Computed values

compound & symmetry & case & method & remark & result & measured \\
\hline
Rb2LaBiS4 & P2/m & at 4 GPa & DSH & - & theoretical smallest direct gap 3.466 eV & - \\
CaMgAu2 & P4/mmm & - & PET-OMat-S (machine-learned potential) & - & bulk modulus 61 GPa & - \\
PtS-type PtO & - & - & DFT-r2SCAN & - & density 13.52 g/cm³; mean distance to the nearest neighbour 2.050 Å; lattice constant a 3.128 Å; lattice constant c 5.302 Å; mean distance from the O site to its 4 nearest neighbours 2.050 Å & density = 14.1 g/cm³ (tetragonal, 298 K), a = 3.04, c = 5.33 Å (B17 type) \\
rhombohedral YZrP2 & R-3m & - & PET-MAD-S 1.6 (machine-learned potential) & - & shear modulus (Hill average) 57.74 GPa; Young's modulus (Hill average) 145.5 GPa; elastic constant C11 175.4 GPa; elastic constant C12 51.41 GPa; elastic constant C13 76.89 GPa; elastic constant C33 147.8 GPa & - \\
tetragonal LaIrSiO & P4/nmm & - & DFT (LDA) & - & density of states within about 0.2 eV of the Fermi level 0.201 states/eV per atom & - \\
Cd3Hg2SeTe4 & R3m & - & HISS & - & mean electron effective mass 0.07 electron masses & - \\
tetragonal ScNbMoGa & P4mm & - & optB88-vdW & - & formation energy -0.3 eV per atom & - \\
Pt6SnPb5 & R32 & - & r²SCAN+SOC & - & density of states within about 0.4 eV of the Fermi level 0.432 states/eV per atom & - \\
trigonal Mn2FeC6As6 & P-31m & - & DFT-HSE06 & - & volume 22 Å³ per atom & - \\
cubic PtCoSi & F-43m & - & DFT (LDA) & - & formation energy -0.6 eV per atom & - \\
3R-AgInO2 & - & +2.4% uniaxial deformation along [1-100], cell otherwise fixed & DFT-HSE06 & - & lowest optical phonon at the zone centre (negative if imaginary) 82.69 cm⁻¹ & - \\
wurtzite AlN & P63mc & biaxially strained by -0.75% in the (11-20) plane & DFT-r2SCAN & - & lowest optical phonon at the zone centre (negative if imaginary) 249.3 cm⁻¹; mean lattice thermal conductivity at 300 K 348.5 W/(m K); lattice thermal conductivity across the c axis at 300 K 359.8 W/(m K); lattice thermal conductivity along the c axis at 300 K 325.7 W/(m K); mean lattice thermal conductivity at 300 K with a single isotope of each element 348.9 W/(m K) & unstrained AlN (2H, P63mc): thermal conductivity = 2.85 W/(cm K); unstrained AlN (P63mc): thermal conductivity = 180 W/(m K) (ceramic, sintered), thermal conductivity = 316 W/(m K) (single crystal, 295 K) \\
CaMo2O5 & P21/m & -1.5% biaxial strain in the (100) plane & DFT (LDA) & - & theoretical band gap 0.0 eV & - \\
rhombohedral F & R-3m & pressure: 4.5 GPa & r²SCAN+D3(BJ) & doubtful & lattice constant a 2.781 Å; lattice constant c 10.00 Å; density 2.824 g/cm³; mean distance to the nearest neighbour 1.398 Å; shortest distance from F to its first shell of neighbours 1.398 Å; longest distance from F to its first shell of neighbours 1.398 Å & F2 (solid) at ambient pressure: density = 1.9 g/cm³ \\
V3Te4 & P63/m & - & DFT-HSE06 & without LO-TO splitting & highest zone-center phonon frequency 324 cm⁻¹ & - \\
Fe6Co4MnNi & C2/m & - & DFT-r2SCAN & - & net magnetic moment 2.4 μB per atom & - \\
SrCa2NSb & P4/mmm & - & DFT-r2SCAN & - & volume 25 Å³ per atom & - \\
orthorhombic B3P2Sb & Imm2 & pressure: 6 GPa & MS-B86bl & - & volume 13 Å³ per atom & - \\
monoclinic YLuCo2 & Pm & - & DFT-r2SCAN & - & theoretical band gap 0.0 eV & - \\
Pd2LiCd5 & Cmmm & - & DFT-r2SCAN & - & density of states within about 0.2 eV of the Fermi level 0.317 states/eV per atom & - \\
PtTe2 & P-3m1 & -0.5% uniaxial strain along [11-20] & r²SCAN-L & - & volume 27 Å³ per atom & unstrained PtTe2 (P-3m1): volume = 24.43 Å³/atom (diffraction) \\
tetragonal CsNaMg2As2 & P4mm & - & DFT-r2SCAN & doubtful & mean electronic relative permittivity 6.200; long-wavelength refractive index (mean over directions) 2.490 & - \\
monoclinic Rb2SnCl2Br4 & C2/m & - & LAK & doubtful: it includes the strain energy of another functional's geometry & formation energy -1.6 eV per atom & - \\
monoclinic LaHS2 & P21/m & - & HISS & without LO-TO splitting & highest zone-center phonon frequency 2783 cm⁻¹ & - \\